First-principles data

w-AlN with mutually compensating cation and nitrogen vacancies (2.08% and 2.08% of the respective sublattices), fully relaxed Al$_{47}$N$_{47}$ supercell by r²SCAN+rVV10 -> unit-cell edge length a 3.115 Å, c-axis lattice parameter 4.978 Å
wurtzite AlN co-doped with Mg (16.7% of cation sites) and Ti (16.7% of cation sites), (0001) film, equibiaxial strain 0%, one SQS realization, cell contents Al$_{32}$Mg$_8$Ti$_8$N$_{48}$ by DFT-LDA (remark: not checked against measurements) -> unit-cell edge length a 3.168 Å, c-axis lattice parameter 4.959 Å
epsilon-ZrH$_2$ in I4/mmm by r²SCAN -> lattice parameter along the a axis 3.521 Å, c-axis lattice parameter 4.433 Å; vs lab value: a = 3.522, c = 4.449 Å (body-centred tetragonal, powder, X-ray diffraction)
planar-constrained layered hexagonal phase of AlN with yttrium occupying entire c-axis columns at a cation fraction of 25%, fully relaxed Al$_{36}$Y$_{12}$N$_{48}$ supercell by r²SCAN+rVV10 (remark: not checked against measurements) -> unit-cell edge length a 3.436 Å, c-axis lattice parameter 4.541 Å
YCuP$_2$ in P4/nmm by r²SCAN -> lattice parameter along the a axis 3.716 Å, c-axis lattice parameter 9.770 Å
zb-GaN:Mg,Zr with Mg on 12.5% and Zr on 12.5% of cation sites, zero pressure, one Ga$_{36}$Mg$_6$Zr$_6$N$_{48}$ SQS by r²SCAN+rVV10 (remark: not checked against measurements) -> unit-cell edge length a 4.577 Å
wurtzite GaN co-doped with Ca (12.5% of cation sites) and Si (12.5% of cation sites), zero pressure, one Ga$_{36}$Ca$_6$Si$_6$N$_{48}$ SQS by r²SCAN+rVV10 (remark: not checked against measurements) -> unit-cell edge length a 3.220 Å, c-axis lattice parameter 5.203 Å
Pca2_1 HfO$_2$:(La,Y) with 6.25% La and 6.25% Y on the cation sublattice and 3.12% charge-compensating V_O on the O sublattice, zero pressure, one Hf$_{28}$La$_2$Y$_2$O$_{62}$ SQS by DFT-LDA (remark: not checked against measurements) -> unit-cell edge length a 5.186 Å, lattice parameter b 5.044 Å, c-axis lattice parameter 5.082 Å
wurtzite GaN with Zn on 8.33% of the cation sites and Ti on 8.33% of the cation sites, (0001) film at 0% biaxial strain, one quasi-random Ga40Zn4Ti4N48 cell by r²SCAN (remark: not checked against measurements) -> unit-cell edge length a 3.203 Å, c-axis lattice parameter 5.185 Å
Ti-alloyed polar Pca2₁ Hf$_{0.5}$Zr$_{0.5}$O$_2$ with Ti on 12.5% of cation sites, (001) film, equibiaxial strain 0%, one SQS realization, cell contents Hf$_{14}$Zr$_{14}$Ti$_4$O$_{64}$ by DFT-LDA (remark: not checked against measurements) -> unit-cell edge length a 5.171 Å, lattice parameter b 4.953 Å, c-axis lattice parameter 4.983 Å
Ba-site-substituted BaZrO$_3$ in the perovskite structure (2 Ca per 8 f.u.), orthorhombic Pmm2, single special quasirandom structure, stress-free, pseudocubic axes a ≤ b ≤ c by GGA-PBEsol (remark: not checked against measurements) -> unit-cell edge length a 4.132 Å, b 4.139 Å, c-axis lattice constant 4.150 Å, cell volume divided by the number of formula units 70.96 Å3
Pca2_1 ZrO$_2$:Ca with 3.12% Ca on the cation sublattice and 1.56% compensating plus 3.12% uncompensated V_O on the O sublattice, zero pressure, one Zr$_{31}$CaO$_{61}$ SQS by GGA-PBEsol (remark: not checked against measurements) -> unit-cell edge length a 5.256 Å, lattice parameter b 5.051 Å, c-axis lattice parameter 5.076 Å
neodymium-doped GaN, hexagonal BN-like polymorph with planarity enforced, 4.17% cation-site doping, zero pressure, one Ga$_{46}$Nd$_2$N$_{48}$ SQS by r²SCAN+rVV10 (remark: not checked against measurements) -> unit-cell edge length a 3.337 Å, c-axis lattice parameter 4.739 Å
AlB2-type ScB$_2$ in P6/mmm by r²SCAN -> lattice parameter along the a axis 3.1422 Å, c-axis lattice parameter 3.5261 Å; vs lab value: a = 3.146, c = 3.518 Å (hexagonal)
wurtzite GaN in P63mc by HSE06 (as a correction to r²SCAN forces) -> lattice parameter along the a axis 3.184 Å, c-axis lattice parameter 5.180 Å; vs lab value: a = 3.189, c = 5.182 Å (hexagonal, 300 K)
LaNi4Si in Cmmm, axes c < a < b by r²SCAN -> lattice parameter along the a axis 5.212 Å, b 8.228 Å, c-axis lattice parameter 3.954 Å